orthorhombic SrSnO3 (Pnma) / DFT (r2SCAN) / K$_0$ 162 GPa
SeSiZr(001) slab (P4/nmm), slab: large / DFT (r2SCAN) / r2SCAN-calculated adsorption energy E$_{ads}$ for CO -0.34 eV
RuSn$_4$Te$_2$ (P-3m1) / DFT (r2SCAN) (remark: the magnetic order is undecided) / total magnetic moment per atom 0.1 Bohr magnetons per atom
FHMg$_5$O$_5$ (P-3m1) / r²SCAN+rVV10 / calculated density 3.29 g/cm³ / energy relative to competing phases 35 meV atom⁻¹ / E$_{coh}$ 5.09 eV atom⁻¹
Al3H6B2C3P5O20 (P21) / hybrid DFT (HSE06) / total magnetic moment per atom 0.0 Bohr magnetons per atom
Al$_3$LuMgS$_4$Te$_3$ (P-3m1) / HSE06+D3 / total magnetic moment per atom 0.0 Bohr magnetons per atom
Al$_2$O$_9$V$_4$(01-12) slab (P-3c1) / DFT (r2SCAN) / valence band maximum below the vacuum level 4.1 eV
ZrTi5N5 (P1) / DFT (r2SCAN) / total magnetic moment per atom 0.0 Bohr magnetons per atom
MgTa2O6 (P42/mnm) / hybrid DFT (HSE06) / calculated band-gap energy 4.5 eV [experiment: optical gap 4.28 eV (at an unstated temperature, from the absorption edge in transmission, on a single crystal)]
Gd$_6$LaN$_{10}$NaZr$_2$ (P-6m2) / DFT (r2SCAN) / energy relative to competing phases 42 meV atom⁻¹
SbSeTa$_8$ (P4$_2$/mmc) / DFT (r2SCAN) / total magnetic moment per atom 0.0 Bohr magnetons per atom
BaLaNO$_3$Si (P2$_1$2$_1$2$_1$) / r²SCAN+U, at the ground state's structure / predicted Ce³⁺ 5d level position below the host CBM 0.64 eV
B$_4$O$_7$Sn (P2/c) / DFT (r2SCAN) / V/N 13 Å^3/atom
Al$_2$N$_7$Ti$_8$ (R-3m), neutral Al vacancy (VAl), Al-rich / DFT (r2SCAN) / energy of formation 2.2 eV
Ga$_3$Ir$_2$O$_{12}$Y$_3$ (Ia-3d) / DFT (r2SCAN) / V/N 12 Å^3/atom
AsHf$_3$N$_3$ (R3m) / DFT (r2SCAN) / total magnetic moment per atom 0.0 Bohr magnetons per atom